compound & space group & case & functional & result & experiment \\
\hline
hcp Dy & P63/mmc & - & optB88-vdW & polycrystalline shear modulus G 24.9 GPa; isotropic Young's modulus 62.5 GPa; Poisson coefficient ν in the isotropic approximation 0.257; elastic tensor component C$_{11}$ 73.1 GPa; elastic tensor component C$_{12}$ 22.9 GPa; elastic tensor component C$_{13}$ 27.1 GPa & shear modulus = 25.4 GPa (low reliability), Young's modulus = 63.2 GPa (hcp), Poisson's ratio = 0.247 (polycrystal, 295 K), C11 = 74.66 GPa (α, hcp, single crystal, 298 K, adiabatic), C12 = 26.16 GPa (α, hcp, single crystal, 298 K, adiabatic), C13 = 21.8 GPa (single crystal) \\
LBO (LiB$_{3}$O$_{5}$) & Pna2$_{1}$, No. 33 & at the r2SCAN geometry & DD-r2SCANH & calculated minimum direct band gap 10.78 eV & band gap = 7.75 eV (298 K, direct) \\
pyrite-type RhSe$_{2}$ & Pa-3, No. 205 & - & OFR2 & net spin moment 0.00 μB/atom & - \\
C & Fd-3m & - & r2SCAN+D3 & volume 5.6 Å³ per atom & volume = 5.67 Å³/atom (293 K, diffraction) \\
hexagonal Co$_{2}$Al$_{5}$ & P6$_{3}$/mmc, No. 194 & - & r2SCAN0 & spin magnetic moment μ$_{S}$ on the cobalt atom 0.54 Bohr magnetons & - \\
ZB GaAs & - & - & revPBE & volume 24.2 Å³ per atom & volume = 22.59 Å³/atom (diffraction) \\
orthorhombic CaZn$_{2}$ & Imma, No. 74 & - & rev-vdW-DF2 & volume 20.7 Å³ per atom & - \\
Er-211 (BaEr$_{2}$CuO$_{5}$) & - & - & revPBE+D3 & ion-clamped dielectric constant 6.35 & - \\
tetragonal NdAlGe & I4$_{1}$md, No. 109 & - & vdW-DF2 & E$_{f}$ -0.59 eV/atom & - \\
tetragonal HfAu & P4/nmm, No. 129 & - & vdW-DF3-opt2 & E$_{f}$ -0.57 eV/atom & - \\
tetragonal BaMn$_{2}$As$_{2}$ & I4/mmm, No. 139 & - & GGA-PBE & a 4.103 Å; c-axis lattice parameter 13.316 Å & a = 4.163, c = 13.448 Å (ThCr2Si2-type tetragonal, powder X-ray diffraction) \\
cubic Cd$_{4}$As$_{2}$I$_{3}$ & Pa-3, No. 205 & - & r2SCANh & a 13.121 Å & a = 12.993 Å (diffraction) \\